First-principles data

Within DFT (PBE), a 2D form of tantalum(IV) telluride (TaTe2) is found to have a wavenumber of the lowest-lying optical phonon at the Brillouin zone centre (negative if imaginary) of 104.3 cm⁻¹.

Within DFT (LDA), hcp palladium in P63/mmc, No. 194 is found to have a wavenumber of the lowest-lying optical phonon at the Brillouin zone centre (negative if imaginary) of 75.89 cm⁻¹.

Within DFT (PBEsol), a sheet of SnSe2 is found to have a wavenumber of the lowest-lying optical phonon at the Brillouin zone centre (negative if imaginary) of 110.2 cm⁻¹.

Within PET-OMat-S (machine-learned potential), RbZn4As3 in P4/mmm is found to have a wavenumber of the lowest-lying optical phonon at the Brillouin zone centre (negative if imaginary) of 41.24 cm⁻¹.

A 2D form of boron antimonide (BSb) was studied in DFT (LDA), where its wavenumber of the lowest-lying optical phonon at the Brillouin zone centre (negative if imaginary) equals 144.1 cm⁻¹.

Within DFT (r2SCAN), hcp magnesium metal (under biaxial strain of +1.5% in the (10-10) plane) is found to have a wavenumber of the lowest-lying optical phonon at the Brillouin zone centre (negative if imaginary) of 126.9 cm⁻¹.

Within DFT (PBE), LaAg2 in P6/mmm is found to have a wavenumber of the lowest-lying optical phonon at the Brillouin zone centre (negative if imaginary) of 73.99 cm⁻¹.

Sc2AlN3 in I4/mmm, No. 139 (+3% strain along the [110] axis, no transverse cell relaxation) was studied in DFT (PBE), where its wavenumber of the lowest-lying optical phonon at the Brillouin zone centre (negative if imaginary) equals -173.9 cm⁻¹.

YHf2Zr in Pmm2 was studied in DFT (PBEsol), where its wavenumber of the lowest-lying optical phonon at the Brillouin zone centre (negative if imaginary) equals 69.70 cm⁻¹.

BaMgC2O6 in R-3m, No. 166 (under biaxial strain of +1.5% in the (10-10) plane) was studied in DFT (PBE), where its wavenumber of the lowest-lying optical phonon at the Brillouin zone centre (negative if imaginary) equals -92.31 cm⁻¹, its mean electronic dielectric constant ε∞ equals 2.754 and its n∞ (orientational average) equals 1.660. In the lab, unstrained BaMgC2O6 (R-3m) shows a refractive index of 1.519 (at 589 nm, along c, 298 K, immersion).

YScAl2O6 in I-42m, No. 121 was studied in SevenNet-l3i5 (machine-learned potential), where its wavenumber of the lowest-lying optical phonon at the Brillouin zone centre (negative if imaginary) equals -231.3 cm⁻¹.

Within DFT (PBEsol), SiGeN2O in P21 (+2% biaxial strain in the (100) plane, other dimensions held) is found to have a wavenumber of the lowest-lying optical phonon at the Brillouin zone centre (negative if imaginary) of 149.8 cm⁻¹, a mean electronic dielectric constant ε∞ of 3.705 and a n∞ (orientational average) of 1.925.